Computed values

With DFT-HSE06, we obtain for ordered Ba0.5Sr0.5Ag2 (Immm) an electronic density of states near the Fermi level (within about 0.2 eV) of 0.337 states/eV per atom.
With DFT-r2SCAN, we obtain for rock-salt TaC (Fm-3m) (+1.6% biaxial strain in the (110) plane, other dimensions held) an electronic density of states near the Fermi level (within about 0.2 eV) of 0.312 states/eV per atom, a mean Fermi velocity ⟨vF⟩ of 9.664 10⁵ m/s, a direction-averaged Drude plasma frequency of 8.225 eV, a direction-averaged resistivity scaling figure of merit (ρ0λ) of 7.205 10⁻¹⁶ Ω m², an energy relative to the unstrained structure of 13.67 meV atom⁻¹ and an average in-plane stress (tensile positive) of 11.97 GPa. As measured, unstrained TaC (Fm-3m) has a plasma energy of 7.9 eV (fit to optical phase data).
With DFT-r2SCAN, we obtain for intermetallic Nb2PtAl3 (Cmmm) (under biaxial strain of -1% in the (001) plane) an electronic density of states near the Fermi level (within about 0.2 eV) of 0.285 states/eV per atom, an energy relative to the unstrained structure of 2.637 meV atom⁻¹ and an average in-plane stress (tensile positive) of -2.859 GPa.
With HISS, we obtain for Y4CNS2 (P2/m) an electronic density of states near the Fermi level (within about 0.2 eV) of 0.186 states/eV per atom.